First-principles data

Sn4PbGeSi2 (Cm), +3% biaxial strain in the (001) plane by DFT (LDA) -> min. optical phonon freq. at Γ (imag. as negative) 33.21 cm-1
Sc4Ga5Si3 (Cm) by AM05 -> formation energy per atom -0.5 eV atom⁻¹
Al3P2Sb (I-4m2), (001)-plane biaxial strain: -2% by DFT (LDA) -> energy difference ΔE with respect to the unstrained lattice 6.684 meV/atom, average in-plane stress (tensile positive) -2.381 GPa
perovskite BiInO3 (Pna21), (001)-plane biaxial strain: +1.2% by DFT (r2SCAN) -> static dielectric constant 55 [measured: BiInO3 (Pnma): static permittivity 45 (film, impedance analyser)]